According to LDA, tetragonal scandium mercury aluminum carbide (Sc₆HgAlC₂) (P4/mmm) (-0.75% biaxial strain in the (001) plane) has a DOS within ~0.2 eV of E_F of 0.743 states/eV per atom.

According to PBE, a 2D sheet of tungsten disulfide (remark: doubtful) has a vacuum work function of 5.61 eV.

According to r2SCAN, monoclinic iridium platinum palladium silicide (IrPt₂PdSi₄) (Pm) (-1% biaxial strain in the (001) plane) has a largest Pd–ligand distance in the first coordination shell of 2.938 Å and a strain perpendicular to the (001) plane of 0.873 %.

According to RPBE, LaLuAl2O6 (Fm-3m) has an atomic volume of 10.9 A^3/atom.

According to PBE, Li6SiWO8 (P-42m) has an atomic volume of 19.1 A^3/atom.

According to PET-OMat-S (machine-learned potential), Ta2ZrN3 (P-6) has an E_f of -1.35 eV/atom.

At the SevenNet-l3i5 (machine-learned potential) level, BaFe2HfO6 (R3) (remark: without LO-TO splitting) shows a maximum zone-center phonon frequency (no LO-TO splitting) of 644 1/cm.

Experimentally, Si (Fd-3m) has a volume of 20.02 Å³/atom (300 K, diffraction). According to EDIP (force field), R8 silicon (R3̄) (remark: doubtful: it relaxed to a cell whose proportions differ from the given one's by over 8%) has an atomic volume of 18.5 A^3/atom.